crystal  space group  system  method  remark  result  measured
Mn2FeNi  P4mm  +4.5% uniaxial strain along [100]  revPBE  doubtful  magnetization M 0.65 μB/atom  -
ordered In0.5Ga0.5S  -  ultrathin sheet, uniaxial ε = +1% along the shortest lattice translation  DFT (PBE)  -  electron band mass 0.24 m0  -
orthorhombic lead monoxide  Pmn2_1, No. 31  cell parameters taken from SnO  rev-vdW-DF2  -  average nearest-neighbor distance 2.253 Å  -
orthorhombic CrPbO4  Cmmm, No. 65  (001)-plane biaxial strain: -0.5%  SevenNet-l3i5 (machine-learned potential)  -  mean atomic volume 12.1 Å^3/atom  unstrained CrPbO4 (P21/c): volume = 14.62 Å³/atom (diffraction)